Simulation summary

| crystal | space group | system | theory | volume [Å³/atom] | measured |
|---|---|---|---|---|---|
| In6 Mo1 O12 | R-3 | - | DFT (r2SCAN) | 12.3 | - |
| rhombohedral Bi | R-3m | +0.75% uniaxial strain along [11-20] | PET-OMat-S (machine-learned potential) | 36.7 | unstrained Bi (R-3m): volume = 34.99 Å³/atom (4 K, diffraction) |
| C4H6N2Te2Ge | Pmmn | at 1 GPa | HSE06+D3 | 15.4 | - |
| Cr1 Cs2 H6 Li1 | P-3m1 | - | DFT (PBEsol) | 16.3 | - |
| Ni2 Sb1 Sc1 | Fm-3m | - | DFT-LDA | 14.3 | - |
| Y2Ga4ScAlN8 | Amm2 | - | hybrid DFT (HSE06) | 13.1 | - |
| Ge1 Si2 | P-3m1 | -1.2% isotropic strain within the (0001) plane | SevenNet-0 (machine-learned potential) | 21.1 | - |
| Cr3 Mo2 | I4/mmm | - | DFT (r2SCAN) | 13.1 | - |
| Al2 B5 N8 Sc1 | P3m1 | - | rVV10 | 11.1 | - |
| H6 Pd1 Rb2 | Fm-3m | - | DFT (PBEsol) | 16.8 | - |
| MoCo3Pt2Ni2 | P-4m2 | at 4 GPa | MACE-MPA-0 (machine-learned potential) | 12.6 | - |
| Mg3Hg2SeTe4 | R3m | +2% biaxial strain in the (0001) plane | MACE-MPA-0+D3(BJ) (machine-learned potential) | 33.5 | - |
| Al2 As2 In3 P3 | R3m | at 1 GPa | GFN1-xTB (tight binding) | 24.1 | - |
| cubic potassium hexafluoroaluminate | - | initial space group: Fm-3m | hybrid DFT (HSE06) | 16.0 | - |
| Ba1 In2 O4 | R-3m | - | vdW-DF2 | 19.1 | Ba1 In2 O4 (P21/c): volume = 14.68 Å³/atom (diffraction) |
| Pb3 S4 Sn1 | Pmma | - | DFT (r2SCAN) | 26.5 | - |